DFT results

compound & space group & case & method & remark & result & measured \\
\hline
Sr(N₃)₂ (strontium diazide) & Fddd & - & r2SCANh & - & heat of formation -0.2 eV/atom & formation enthalpy 8.8 kJ/mol, or 0.013 eV/atom (298 K) \\
ordered Sc₂Sn₀.₂₅Si₁.₇₅O₇ & P1 & nonmagnetic calculation & r2SCAN0 & - & calculated smallest direct gap 7.36 eV; D_calc 3.65 g cm⁻³ & - \\
NiGe₆₄ & R3̄m & point defect Coᵢ & r²SCAN & - & Co–host binding energy for a single guest atom -1.98 eV; V(host + one Co atom) − V(host) 11.5 Å³; net cell magnetic moment change ΔM for one added Co atom 1.19 Bohr magnetons & - \\
CsBiCdTe₃(100) surface & Cmcm & atoms: as cut & r2SCAN+rVV10 & a learned potential puts a cut that couldn't be used 0.05 J/m² lower & ionization energy (IE) calculated with a semilocal XC functional 5.09 eV; electron affinity (semilocal DFT) 4.06 eV & - \\
Ba₈ScRh₇F₄₀ & P1̄ & - & r²SCAN & - & D_calc 5.44 g cm⁻³; signed distance to the hull of all other phases (positive above) 70 meV per atom; E_coh 4.68 eV/atom & - \\
V₂Mo & Fmmm & - & r²SCAN & - & G 71 GPa; Young's modulus E 193 GPa & - \\
WHg7As8P8 & P1 & - & r2SCAN+rVV10 & - & G 19 GPa; Young's modulus E 50 GPa & - \\
Pb3TiO5 & P21 & Na on Pb's site & r2SCAN, against HSE06's band edges & - & E_A − E_V 0.53 eV; depth ΔE of the deepest defect level from the closer of E_c and E_v 0.53 eV; defect-related photoluminescence (PL) peak energy 2.15 eV; classical barrier for nonradiative carrier capture 1.30 eV & - \\
Bi₂₄OsSb₇S₄₈ & P1 & - & r2SCAN+rVV10 & - & D_calc 6.05 g cm⁻³; signed distance to the hull of all other phases (positive above) 65 meV per atom; E_coh 3.32 eV/atom & - \\
LaInO(101) surface & P4/nmm & - & r²SCAN & - & specific surface energy 0.6 J m-2 & - \\
shortite Na₂Ca₂(CO₃)₃ & - & - & r²SCAN & - & calculated bandgap 5.4 eV & optical gap 6.05 eV (powder, UV cutoff edge in diffuse reflectance) \\
Th4GeSb3 & P2/c & (10-1) surface & the study of adsorption in BEEF-vdW (on RPBE's structures) & - & σ_BEEF-vdW(ΔE_ads(N)) 0.31 eV & - \\
Tb₂Rh₃Ge(011̄2) surface & R3̄m & - & RPBE & - & E_ad of O using RPBE -1.21 eV; E_ad of N using RPBE -0.58 eV; nitrogen adsorption energy minus oxygen adsorption energy calculated with the RPBE functional 0.628 eV & - \\
Zr₂TiN & R3̄m & - & r²SCAN & - & magnetization M 0.0 μB per atom & - \\
ZrNi₄In(211) surface & F4̄3m & nonmagnetic calculation & GGA-PBEsol & - & specific surface energy 2.1 J m-2 & - \\
fergusonite neodymium orthoniobate & - & - & r²SCAN & - & high-frequency dielectric constant ε_∞ (r2SCAN) 4.40 & - \\
Sr₅Ti₂N₆ & C2/c & - & HSE & - & calculated bandgap 2.6 eV & - \\
Mn₂Fe₃Ga₃ & Cm & - & r2SCAN, with faces that a learned potential relaxed and DFT didn't & - & energy of formation of a 5 nm nanocrystal based on surface slabs optimised with an ML potential instead of DFT 0.072 eV/atom & - \\
YNi₅Zn₇(101) surface & Imm2 & nonmagnetic calculation & r²SCAN & - & specific surface energy 1.6 J m-2 & - \\
Ba₈Ti₃Nb₄O₂₄(112̄0) surface & P3m1 & - & r2SCAN+rVV10 & a learned potential puts a cut that couldn't be used 0.31 J/m² lower & electron affinity (semilocal DFT) 3.79 eV; ionization energy (IE) calculated with a semilocal XC functional 6.28 eV & - \\
NiGa₂Te₄ & P3̄m1 & - & r2SCAN+rVV10 & - & V/N 28 Å3/atom & - \\
CaH (calcium monohydride) & P4/nmm & - & r2SCAN+rVV10 & - & heat of formation -0.5 eV/atom & - \\
Sr2F5 & R-3m & - & r2SCAN+rVV10 & - & B_0 76 GPa & - \\
SbSiTe₃(0001) surface & R3̄ & atoms: as cut, against: water & band alignment (HSE06, as a correction to r2SCAN+rVV10) & - & CBM energy above the H⁺/H₂ level at pH 7 (HSE06) 0.28 eV; depth of the valence band edge below the water oxidation level at pH 7 with the HSE06 hybrid functional -0.80 eV; limiting driving force for water splitting at pH 7 (HSE06) -0.80 eV & - \\
Mg4Cu & C2/m & - & OFR2 & - & V/N 20 Å3/atom & - \\
La3Co2B2N3 & I4/mmm & - & r²SCAN & - & heat of formation -1.1 eV/atom & - \\
CdZnSn2As4 & I-4 & - & r²SCAN & - & D_calc 5.54 g cm⁻³; signed distance to the hull of all other phases (positive above) 7 meV per atom; E_coh 2.79 eV/atom & - \\
Cd2Ge2AsP3 & C2 & - & r²SCAN & - & G 37 GPa; Young's modulus E 94 GPa & - \\
NpMgPd₆ & P4/mmm & - & r²SCAN & - & heat of formation -0.6 eV/atom & - \\
La3SnO6 & R-3 & - & r2SCAN+rVV10 & - & magnetization M 0.0 μB per atom & - \\
BaCoO2 & P3121 & - & r²SCAN & - & G 31 GPa; Young's modulus E 83 GPa & - \\
Li₂PtGe₂ & Immm & - & r²SCAN & - & D_calc 6.85 g cm⁻³; signed distance to the hull of all other phases (positive above) 69 meV per atom; E_coh 3.79 eV/atom; N(E_F) 0.23 per eV per atom & - \\